| Formula | Space group | Case | measured | Theory | WF [eV] |
|---|---|---|---|---|---|
| Cu(1 1 1) surface | - | 12.6-Å-thick slab | work function 4.95 eV (fcc, (111) face) | PW91 | 4.80 |
| Ag3Pd(1 0 0) surface | Pnnm | 5.0-Å-thick slab | - | GGA-PBE | 4.52 |